Computed values

## orthorhombic magnesium cadmium selenide Mg2CdSe3 (No. 36), temperature: 900, bands: hse06, carriers: holes, doping: 19
perturbation theory (r²SCAN) results
AMSET input high-frequency relative permittivity: 4.8

## monoclinic RuMgLaSrO6 (No. 4)
r²SCAN, with HSE06's ε∞ results
highest Γ-point phonon frequency including LO–TO splitting: 745 cm^-1
static birefringence: 0.406

## Hg2Zn2TeSe3 (C2), (30-1) surface
r²SCAN+rVV10 results
surface energy per unit area: 0.39 J/m^2

## monoclinic Mg2Ag2TeO6 (No. 12)
r2SCAN results
magnetic moment per atom: 0.00 μB per atom

## Al2CS (P-3m1)
HSE06 results
theoretical min. direct gap: 4.03 eV

## orthorhombic magnesium tantalum nitride Mg2TaN3 (No. 36)
HSE06 results
theoretical min. direct gap: 4.40 eV
theoretical E_g^SOC: 4.19 eV
density ρ: 5.71 g/cm³
energy relative to competing phases: 60 meV/atom

## trigonal ZnMgSeS (No. 156), (11-20) surface
r2SCAN results
surface energy per unit area: 0.51 J/m^2

## orthorhombic copper mercury aluminum telluride CuHg2AlTe4 (No. 31)
strained cells' levels (r²SCAN, without spin-orbit coupling) results
hole deformation potential: 2.3 eV

## rhombohedral GeSbTe3 (No. 160)
Eliashberg theory (on r²SCAN's linear response, with PBEsol's spin-orbit correction) results
λ_ep⟨(ħω)²⟩ in r²SCAN, including any correction for spin–orbit coupling: 53 meV²
ω_log (r2SCAN, with any SOC correction): 7.0 meV

## monoclinic silver carbonate
r²SCAN+rVV10 results
mean atomic volume: 12.1 Å³/atom
measured: volume 12.57 Å³/atom (diffraction)

## trigonal MnLaSbO6 (No. 149), (0001) surface
r2SCAN results
surface energy per unit area: 1.39 J/m^2

## Ga2Si2O7 (C2/m)
HSE06 results
high-frequency dielectric constant ε_∞: 3.12
min ω_opt(Γ): 94 cm^-1
highest Γ-point phonon frequency including LO–TO splitting: 1303 cm^-1

## orthorhombic Na2AuBi intermetallic (No. 63)
rev-vdW-DF2 results
mean atomic volume: 26.5 Å³/atom

## tetragonal manganese iridium oxide MnIrO4 (No. 109), (301) surface
r2SCAN results
remark: may be polar
surface energy per unit area: 1.74 J/m^2

## orthorhombic rubidium telluride Rb2Te3 (No. 62)
AMSET without the carriers' screening of phonons (r²SCAN's bands fitted to HSE06's, with spin-orbit coupling) results
polar optical phonon (POP) fraction of intrinsic electron scattering at 600 K: 89 %
best-to-worst-axis S²σ ratio at 600 K from AMSET, at the electron concentration that maximizes the best-axis S²σ: 577.1
n-type PF_max at 600 K (AMSET, best axis): 28.6 μW/(cm K²)
n-type electrical conductivity from AMSET at a carrier density of 10¹⁹ cm⁻³ and T = 600 K: 11 S/cm
AMSET carrier mobility at an n-type doping level of 10¹⁹ cm⁻³ and T = 600 K: 7 cm2/V·s

## trigonal calcium tantalum oxide Ca4Ta2O9 (No. 165)
r²SCAN+rVV10 results
phononic thermal conductivity κ_ph parallel to the crystallographic a axis at 300 K from the BTE at the r2SCAN level: 5.17 W/m·K
κ_L along b at 300 K (r2SCAN, phonon BTE): 5.17 W/m·K
κ_L along c at 300 K (r2SCAN-BTE): 5.60 W/m·K
phonon MFP at 50% of cumulative κ_L at 300 K from the Boltzmann transport equation with r2SCAN: 48.6 nm
average lattice thermal conductivity κ_L at 300 K without isotope scattering (Boltzmann transport equation, r2SCAN): 5.38 W/m·K
relative weight of four-phonon processes in the scattering of heat-conducting phonons at 300 K (r2SCAN Boltzmann transport): 3.6 %

## tetragonal gold indium selenide AuInSe2 (No. 121)
DD-r²SCANH with spin-orbit coupling results
theoretical VBM–CBM gap: 2.58 eV

## orthorhombic Ag8SiS6
r2SCAN results
density ρ: 6.05 g/cm³
energy relative to competing phases: -24 meV/atom
E_coh per atom: 3.32 eV atom⁻¹
measured: density 5.99 g/cm³ (298 K, directly measured, below X-ray density)

## trigonal PbSrTeO6 (No. 149)
a fit to the RPA's screening (on r²SCAN's bands) results
inverse range of the dielectric screening: 1.35 Å⁻¹

## monoclinic Ca2NiO6H6 (No. 14)
HSE06, on the structure from r²SCAN+U, of the electrons alone, at long wavelengths results
birefringence magnitude: 0.011
real part of the refractive index: 1.707

## tetragonal cesium phosphide Cs3P7 (No. 76)
an optimally tuned hybrid with spin-orbit coupling results
theoretical VBM–CBM gap: 3.88 eV

## cubic ZnBa2TeO6 (No. 225)
HSE06 results
theoretical min. direct gap: 2.62 eV

## 1H-CaAlSi (P-6m2)
phonons alone in r²SCAN, at 300 K results
electron mean free path λ at 300 K (r2SCAN, with any SOC correction): 4.4 nm
intrinsic (phonon-limited) resistivity ρ_e-ph at T = 300 K (r²SCAN plus SOC correction, if any): 46.05 uOhm cm

## tetragonal scandium cobalt nickel silicide ScCoNiSi3 (No. 139), (112) surface, no spin
r2SCAN results
work function Φ: 4.05 eV

## monoclinic CdAg2SiSe3S (No. 8)
ensemble Monte Carlo (on r²SCAN's valleys corrected by HSE06) results
average electron velocity over the first 50 nm at 100 kV/cm: 2.99 10⁷ cm/s
v_drift (electrons, F = 100 kV/cm): 0.95 10⁷ cm/s

## orthorhombic Cu2PSe3 (No. 44)
r2SCAN results
density ρ: 5.33 g/cm³
energy relative to competing phases: 45 meV/atom
E_coh per atom: 3.28 eV atom⁻¹
electronic DOS g(E_F): 0.26 per eV per atom

## cubic antiperovskite BiCa3N
AMSET (on r²SCAN's bands) results
electron mobility in the photodiode: 137.8 cm2/V·s
hole mobility in the photodiode: 362.4 cm2/V·s

## cubic indium vanadium oxide In3VO6 (No. 206), double counting: following, bands: r2scan, kelvin: 600, wavelength: 633
r²SCAN+DMFT at 600 K with no U on the anions, paramagnetic, from the conductivity under 0.5 eV results
remark: as a metal, which may be false
plasma energy from the DMFT conductivity integrated up to 0.5 eV: 0.43 eV

## Pa3Au4Zn2 (C2/m)
r²SCAN+rVV10 results
modulus of rigidity: 65 GPa
E-modulus: 166 GPa

## tetragonal PbSiO4 (No. 82)
r2SCAN results
mean atomic volume: 17.9 Å³/atom

## BaV10O17 (C2/c)
r²SCAN+U, quasi-harmonic to first order results
average linear thermal expansion coefficient at 300 K (r2SCAN+U): 6.3 10⁻⁶/K
mean linear thermal expansion coefficient from 300 to 1000 K calculated with r2SCAN+U: 7.6 10⁻⁶/K
Grüneisen γ (r²SCAN+U, 300 K): 1.134
r2SCAN+U thermal pressure coefficient at 300 K: 3.25 MPa/K

## monoclinic Cd2Ge2As3P (No. 5)
r²SCAN+rVV10 results
modulus of rigidity: 33 GPa
E-modulus: 84 GPa